Computed values

Calculations on cubic SrPbCrNbO6 in F-43m, No. 216 with GGA-PBEsol yield a formation energy from the elements of -2.4 eV atom⁻¹.
With GGA-PBEsol, we obtain for orthorhombic Ti3TaO8 in Immm, No. 71 a formation energy from the elements of -3.0 eV atom⁻¹.
With GGA-PBE, we obtain for rutile (titanium dioxide) a formation energy from the elements of -3.0 eV atom⁻¹. In experiments on it, the formation enthalpy is -944.18 kJ/mol, or -3.2619 eV/atom (rutile, 298 K).
Calculations on DyTbMn8C2 in P6/mmm with GGA-PBE yield a formation energy from the elements of 0.0 eV atom⁻¹.
Calculations on rhombohedral La2CrFeO6 in R-3, No. 148 with GGA-PBE (remark: doubtful: it includes the strain energy of another functional's geometry) yield a formation energy from the elements of -2.4 eV atom⁻¹.
Calculations on rhombohedral ordered CdS0.5Se0.5 in R-3m, No. 166 with MS2 (remark: doubtful: it includes the strain energy of another functional's geometry) yield a formation energy from the elements of -0.5 eV atom⁻¹.
With GGA-PBE, we obtain for Nb8Co3Zn in C222 a formation energy from the elements of -0.1 eV atom⁻¹.
With optB88-vdW, we obtain for trigonal Sn4Ge7Si in P3m1, No. 156 (remark: doubtful: it includes the strain energy of another functional's geometry) a formation energy from the elements of 0.1 eV atom⁻¹.
With MACE-MPA-0 (machine-learned potential), we obtain for rhombohedral ordered Ga1.5In0.5O3 in R3, No. 146 a formation energy from the elements of -1.9 eV atom⁻¹.
Calculations on trigonal Ga5ScN6 in P3m1, No. 156 with GGA-PBEsol (remark: doubtful: it includes the strain energy of another functional's geometry) yield a formation energy from the elements of -0.9 eV atom⁻¹.
Calculations on rhombohedral PbHgTe2 in R-3m, No. 166 with rSCAN (remark: doubtful: it includes the strain energy of another functional's geometry) yield a formation energy from the elements of -0.2 eV atom⁻¹.
With MACE-MPA-0+D3(BJ) (machine-learned potential), we obtain for trigonal AlNO4 in P3_121, No. 152 a formation energy from the elements of -1.2 eV atom⁻¹.
Calculations on cubic KTO with LAK yield a formation energy from the elements of -3.0 eV atom⁻¹. When it is measured, the formation enthalpy is -1408 kJ/mol (perovskite, powder, calorimetry).
With GGA-PBE, we obtain for tetragonal RuFe2Pt in P4/mmm, No. 123 (remark: not the ground state; doubtful: it relaxed to a cell whose proportions differ from the given one's by over 8%) a formation energy from the elements of 0.1 eV atom⁻¹.
With PET-MAD-S 1.6 (machine-learned potential), we obtain for monoclinic GeSi11 in Cm, No. 8 a formation energy from the elements of 0.0 eV atom⁻¹.
With GGA-PBEsol, we obtain for Hg3GaN in Pm-3m a formation energy from the elements of 0.8 eV atom⁻¹.
Calculations on TaMoN2 in P-6m2 with DFT-LDA (remark: doubtful: it includes the strain energy of another functional's geometry) yield a formation energy from the elements of -1.1 eV atom⁻¹.
With r2SCAN+rVV10, we obtain for orthorhombic Ni3Fe in Pmmn, No. 59 (remark: doubtful: it includes the strain energy of another functional's geometry) a formation energy from the elements of -0.1 eV atom⁻¹.
With PBE+D3(BJ), we obtain for CdSn5O6 in Cm a formation energy from the elements of -1.2 eV atom⁻¹.
Calculations on CaZn3O4 in Pm with revPBE+D3(BJ) (remark: doubtful: it includes the strain energy of another functional's geometry) yield a formation energy from the elements of -1.7 eV atom⁻¹.
With MACE-MPA-0 (machine-learned potential), we obtain for rhombohedral ScGa3O6 in R3, No. 146 a formation energy from the elements of -2.4 eV atom⁻¹.
Calculations on hexagonal ordered CoPtSi0.5Ge0.5 in P-6m2, No. 187 with DFT-LDA (remark: doubtful: it includes the strain energy of another functional's geometry) yield a formation energy from the elements of -0.3 eV atom⁻¹.
Calculations on ThPb3 in Pm-3m with GGA-PBEsol yield a formation energy from the elements of -0.3 eV atom⁻¹.
Calculations on Na3Li2F5 in R-3m with TPSS (remark: doubtful: it includes the strain energy of another functional's geometry) yield a formation energy from the elements of -2.8 eV atom⁻¹.